Computed values

| Compound | Symmetry | Functional | Atomic volume [Å^3/atom] | experiment |
|---|---|---|---|---|
| MgSiTeO6 | P312, #149 | HSE06 | 10.2 | - |
| Ti2Co2SnTe | I-42d, #122 | r2SCAN+rVV10 | 16.6 | - |
| Ti3Ta2N4 | P-3m1, #164 | r²SCAN | 10.8 | - |
| CuGeO3 | R-3 | r2SCAN+U | 17.1 | CuGeO3 (Pmma): volume 11.98 Å³/atom (diffraction) |
| Ra2LuNbO6 | Fm-3m, #225 | PBE0 | 15.1 | - |
| Fe3ZnSn2 | P6/mmm, #191 | r²SCAN | 17.3 | - |
| InV7O18 | P1, #1 | r2SCAN+U | 20.4 | - |
| CdZn3Sb8O16 | P1, #1 | r2SCAN+rVV10 | 15.6 | - |
| Mn7Co | Im-3m | r²SCAN | 14.0 | - |
| Mg2CdAs2 | I4_1/acd, #142 | r²SCAN | 24.4 | - |
| Rb2Tl2HgMn5Te8 | Pba2, #32 | r2SCAN+rVV10 | 32.1 | - |
| Ti2VMn5Co4Ge4 | P-42m | r²SCAN | 12.0 | - |
| LiSeH | P-3m1, #164 | r2SCAN+rVV10 | 19.7 | - |
| ZnAlON | Pmc21 | r2SCANh | 11.0 | - |
| ZrSn2Se4 | C2/m, #12 | r2SCAN+rVV10 | 30.8 | - |
| ScSbTe3 | R3m | vdW-DF-cx | 30.2 | - |